DFT results

* Ca2Ni3Si8 (space group Amm2): DFT (r2SCAN) calculated bandgap energy 0.00 eV
* LaCo2AsN (space group Cmcm), double counting: fixed, kelvin: 600: PBEsol+DMFT at 600 K with a fixed double counting, paramagnetic DMFT gap in the paramagnetic phase 0.0 eV, DMFT quasiparticle mass enhancement m*/mb 1.7, Sommerfeld coefficient γ per formula unit from DMFT 30.5 mJ/(mol K²), maximum single-axis long-lived local moment of the paramagnetic phase from DMFT 0.5 μ_B, largest instantaneous local magnetic moment along one axis from DMFT 1.55 μ_B [measured: LaCo2AsN (Cmcm): band gap 0 eV (metallic, no gap)]
* CsPbBi (space group C222₁): HSE06 with spin-orbit coupling ΔEg (smallest vertical gap minus band gap, HSE06 with SOC) 0.05 eV, Eg(HSE06) − Eg(HSE06+SOC) 0.36 eV
* Cs₂PdH₄ (space group P4₂/mnm): r2SCAN+rVV10 magnetic moment 0.00 μ_B/atom